Simulation summary

## NaCaAs in P4/nmm
DFT-PBEsol results
V/N: 29.6 A^3/atom

## cubic KH in No. 225
PBEsol+D3 results
V/N: 21.6 A^3/atom
lab value: volume 23.15 Å³/atom (diffraction)

## CsCl-type MgPd
DFT-PBEsol results
V/N: 15.5 A^3/atom
lab value: volume 15.78 Å³/atom (diffraction)

## tetragonal Li$_{2}$CAs$_{2}$ in No. 139
DFT (LDA) results
V/N: 25.4 A^3/atom

## SnGeSi4 in I-4m2, +1.5% biaxial strain in the (001) plane
DFT (LDA) results
V/N: 22.3 A^3/atom

## hexagonal close-packed Y
optB88-vdW results
V/N: 32.2 A^3/atom
lab value: volume 33.79 Å³/atom (diffraction)

## trigonal MgGeN$_{2}$ in No. 156, under biaxial strain of +1.5% in the (0001) plane
r²SCAN+D3(BJ) results
V/N: 12.1 A^3/atom

## cubic ZnO in No. 216
DFT-PBE results
V/N: 12.3 A^3/atom
lab value: ZnO (P63mc): volume 11.90 Å³/atom (293 K, diffraction)

## cubic ZrPtGe in No. 216
SevenNet-l3i5 (machine-learned potential) results
V/N: 20.0 A^3/atom
lab value: ZrPtGe (Pnma): volume 16.91 Å³/atom (295 K, diffraction)

## alpha-CaF$_{2}$, at a pressure of 5 GPa
RPBE results
V/N: 13.8 A^3/atom
lab value: CaF2 (Fm-3m) at ambient pressure: volume 13.59 Å³/atom (diffraction)

## zinc-blende GaP in No. 216
DFT-PBEsol results
V/N: 20.1 A^3/atom
lab value: volume 20.24 Å³/atom (diffraction)

## β-cristobalite SiO$_{2}$ in No. 122, under biaxial strain of -1% in the (001) plane
non-SCC DFTB (tight binding) results
V/N: 13.9 A^3/atom
lab value: unstrained SiO2 (P3221): volume 12.58 Å³/atom (298 K, diffraction)

## tetragonal NiSi$_{3}$P$_{4}$ in No. 121, under biaxial strain of +2% in the (001) plane
DFT-PBEsol results
V/N: 17.7 A^3/atom
lab value: unstrained NiSi3P4 (I-42m): volume 17.22 Å³/atom (diffraction)

## tetragonal BaNi$_{2}$As$_{2}$
DFT-PBEsol results
V/N: 19.3 A^3/atom

## tetragonal InAl$_{2}$PAs$_{2}$ in No. 119, under biaxial strain of +1.5% in the (001) plane
DFT-PBEsol results
V/N: 23.9 A^3/atom

## NiAs-type SnCu in P63/mmc
DFT-PBEsol results
V/N: 18.5 A^3/atom
lab value: volume 19.33 Å³/atom (diffraction)